Simulation summary

Task: estimate the r2SCAN result for PSO in I4/mmm.
Answer: N(E) within ~0.2 eV of E_F 0.111 states/eV per atom

Task: estimate the PBEsol result for Ru5Ni4 in #139.
Answer: N(E) within ~0.2 eV of E_F 1.139 states/eV per atom

Q: What does LDA give for UPSe in #129 (uniaxially strained by +0.8% along [001])?
A: The N(E) within ~0.2 eV of E_F is 2.099 states/eV per atom, the spin polarisation of the electronic states near the Fermi level is 74.77 % and the maximum local spin moment is 1.858 μB.
Experimentally, unstrained UPSe (ZrSiS type, P4/nmm) has an ordered moment of 1.4 μB (for U).

Q: What does r2SCAN give for MnAu2Ga in Fm-3m (on the lattice of MnRh2Ga)?
A: The N(E) within ~0.2 eV of E_F is 0.315 states/eV per atom, the Fermi-surface average of v_F is 9.447 10⁵ m/s, the spin polarisation of the electronic states near the Fermi level is -20.93 %, the G_VRH is 37.83 GPa, the second-order elastic constant C12 is 288.7 GPa and the second-order elastic constant C44 is 110.8 GPa.

Q: What does HSE06 give for Co2Ag3Cu3 in #38 (+3% shear deformation between [010] and [001])?
A: The N(E) within ~0.2 eV of E_F is 0.201 states/eV per atom, the spin polarisation of the electronic states near the Fermi level is 4.44 % and the maximum local spin moment is 2.243 μB.

Task: estimate the r2SCAN result for C15 NbCo2 (uniaxially strained by +1.5% along [001]).
Answer: N(E) within ~0.2 eV of E_F 1.484 states/eV per atom, energy relative to the unstrained structure 2.366 meV atom⁻¹ and uniaxial stress σ (positive in tension) 4.083 GPa

Q: What does PBEsol give for SrMg2Hg2 in #139 ((100)-plane biaxial strain: +0.8%)?
A: The N(E) within ~0.2 eV of E_F is 0.544 states/eV per atom.

Q: What does r2SCAN-L give for ReNi2Pd2Cu3 in P4mm?
A: The N(E) within ~0.2 eV of E_F is 0.608 states/eV per atom, the spin polarisation of the electronic states near the Fermi level is 13.90 % and the maximum local spin moment is 1.049 μB.

Task: estimate the r2SCAN+D3(BJ) result for LaZnAl2Si in #107.
Answer: N(E) within ~0.2 eV of E_F 0.473 states/eV per atom

Q: What does PBEsol give for CrMn2Co in #225 ((110)-plane biaxial strain: +2.4%) (remark: doubtful)?
A: The N(E) within ~0.2 eV of E_F is 0.349 states/eV per atom, the Fermi-surface average of v_F is 3.250 10⁵ m/s, the spin polarisation of the electronic states near the Fermi level is 23.49 %, the maximum local spin moment is 2.472 μB, the magnetocrystalline anisotropy energy (MAE, easy axis positive) is -0.007 meV atom⁻¹ and the magnetocrystalline anisotropy energy per unit volume (positive values favor an easy axis) is -0.104 MJ/m³.

Task: estimate the r2SCAN result for AgSnGe2Te4 in #10.
Answer: N(E) within ~0.2 eV of E_F 0.422 states/eV per atom

Q: What does PBEsol give for Ag2Li2RhO4 in #12?
A: The N(E) within ~0.2 eV of E_F is 0.552 states/eV per atom, the spin polarisation of the electronic states near the Fermi level is -49.69 % and the maximum local spin moment is 0.429 μB.

Task: estimate the MS2 result for elemental chromium (Cr) in #229 (+2.25% shear deformation between [001] and [110]).
Answer: N(E) within ~0.2 eV of E_F 0.601 states/eV per atom, Fermi-surface average of v_F 5.810 10⁵ m/s, energy relative to the unstrained structure 1.702 meV atom⁻¹ and τ_shear 2.384 GPa

Task: estimate the LDA result for ordered Zr0.5Ti0.5PdCuAl in #115.
Answer: N(E) within ~0.2 eV of E_F 0.470 states/eV per atom

Q: What does LDA give for MoCoGe in #186 (external pressure of 6 GPa)?
A: The N(E) within ~0.2 eV of E_F is 1.056 states/eV per atom.

Q: What does rVV10 give for Mn2CoGe in #123 ((001)-plane biaxial strain: +3%)?
A: The N(E) within ~0.2 eV of E_F is 0.875 states/eV per atom, the Fermi-surface average of v_F is 2.015 10⁵ m/s, the spin polarisation of the electronic states near the Fermi level is -23.28 %, the maximum local spin moment is 2.295 μB, the magnetocrystalline anisotropy energy (MAE, easy axis positive) is 0.072 meV atom⁻¹ and the magnetocrystalline anisotropy energy per unit volume (positive values favor an easy axis) is 0.919 MJ/m³.

Q: What does PBEsol give for ZrPo in P63/mmc (+1.5% uniaxial strain along [1-100])?
A: The N(E) within ~0.2 eV of E_F is 0.336 states/eV per atom, the energy relative to the unstrained structure is 1.356 meV atom⁻¹ and the uniaxial stress σ (positive in tension) is 1.237 GPa.

Task: estimate the vdW-DF-C09 result for Ir2AgZn5 in #139.
Answer: N(E) within ~0.2 eV of E_F 0.376 states/eV per atom

Q: What does PBEsol give for bismuth monotelluride (BiTe) in #225?
A: The N(E) within ~0.2 eV of E_F is 0.760 states/eV per atom, the second-order elastic constant C11 is 121.4 GPa, the second-order elastic constant C12 is 21.72 GPa and the second-order elastic constant C44 is -1.18 GPa.

Q: What does GFN1-xTB (tight binding) give for AlB4NAs4 in R3m (at 5 GPa)?
A: The N(E) within ~0.2 eV of E_F is 0.117 states/eV per atom.

Q: What does HSE06 give for Ba2ZrTaO6 in #225?
A: The N(E) within ~0.2 eV of E_F is 0.180 states/eV per atom, the G_VRH is 94.02 GPa, the polycrystalline Young's modulus (Hill) is 240.0 GPa, the second-order elastic constant C11 is 345.4 GPa, the second-order elastic constant C12 is 95.68 GPa and the second-order elastic constant C44 is 77.67 GPa.

Task: estimate the PBEsol+D3(BJ) result for indium monobismuthide (InBi) in #129 ((100)-plane biaxial strain: +3%).
Answer: N(E) within ~0.2 eV of E_F 0.279 states/eV per atom

Task: estimate the r2SCAN+D3(BJ) result for molybdenum(IV) selenide (MoSe2) in #11 ((001)-plane biaxial strain: -2.4%) (remark: doubtful: the average over energy may be far from the value at the Fermi level itself, and can even change the other way).
Answer: N(E) within ~0.2 eV of E_F 0.187 states/eV per atom

Task: estimate the rev-vdW-DF2 result for Zr3S4Te2 in #156 (external pressure of 6 GPa).
Answer: N(E) within ~0.2 eV of E_F 0.292 states/eV per atom

Task: estimate the PBEsol result for Ir2Si in #189.
Answer: N(E) within ~0.2 eV of E_F 0.866 states/eV per atom

Q: What does PBEsol give for MgCuPI in #25?
A: The N(E) within ~0.2 eV of E_F is 0.488 states/eV per atom and the Fermi-surface average of v_F is 3.296 10⁵ m/s.

Q: What does r2SCAN give for AlZnSbO in #129?
A: The N(E) within ~0.2 eV of E_F is 0.344 states/eV per atom.

Q: What does r2SCAN give for In3GaBSb5 in #160 (uniaxially strained by -3% along [0001])?
A: The N(E) within ~0.2 eV of E_F is 0.082 states/eV per atom, the energy relative to the unstrained structure is 8.406 meV atom⁻¹ and the uniaxial stress σ (positive in tension) is -2.844 GPa.

Q: What does AM05 give for CoPd in Pm-3m (on the lattice of CoNi)?
A: The N(E) within ~0.2 eV of E_F is 1.603 states/eV per atom, the Fermi-surface average of v_F is 2.714 10⁵ m/s, the spin polarisation of the electronic states near the Fermi level is -54.01 % and the maximum local spin moment is 1.592 μB.
Measurements on unstrained CoPd (alloy, Fm-3m) find an ordered moment of 2 μB (for Co, neutron diffuse scattering).

Q: What does PBEsol give for Ti4O5 in #87 (uniaxially strained by +1% along [001])?
A: The N(E) within ~0.2 eV of E_F is 0.418 states/eV per atom, the energy relative to the unstrained structure is 1.407 meV atom⁻¹ and the uniaxial stress σ (positive in tension) is 4.555 GPa.

Task: estimate the r2SCAN result for Cs2KVF6 in #225.
Answer: N(E) within ~0.2 eV of E_F 0.830 states/eV per atom and spin polarisation of the electronic states near the Fermi level 100 %

Q: What does PBEsol give for Cu2InBi3 in #38?
A: The N(E) within ~0.2 eV of E_F is 0.391 states/eV per atom.